{"compound": "Ca3Al2Si3O12 garnet", "method": "revPBE+D3", "cell length a [Å]": 11.868, "measured": "a = 11.851 Å (garnet, 298 K, X-ray diffraction)"}
{"compound": "LaV2Al20", "space_group": "Fd-3m, No. 227", "method": "HSE06+D3", "cell length a [Å]": 14.267, "measured": "a = 14.623 Å (293 K, diffraction)"}